Calculated properties

r2SCAN predicts that Ac2Hf3O9 [Imm2] has a mean atomic volume of 14.8 Å^3/atom.
r2SCAN predicts that Be2Li2SiTe5 [Imm2, no. 44] has a mean atomic volume of 26.3 Å^3/atom.
r2SCAN predicts that Ag16O5 [P-42m] has a mean atomic volume of 17.4 Å^3/atom.
r2SCAN gives Ti5Si3B [P63/mcm] a mean atomic volume of 13.9 Å^3/atom.
r2SCAN+D4 gives HgCl·H2O [C2, no. 5] a mean atomic volume of 16.6 Å^3/atom.
r2SCAN gives WC-type NbN [P-6m2] a mean atomic volume of 10.9 Å^3/atom. When it is measured, the volume is 10.44 Å³/atom (diffraction).
PBEsol predicts that CdAgPd2 [I4/mmm, no. 139] has a mean atomic volume of 16.0 Å^3/atom.
r2SCAN gives TeO3 [Fd-3m] a mean atomic volume of 15.7 Å^3/atom. In the lab, TeO3 (R-3c) shows a volume of 11.27 Å³/atom (diffraction).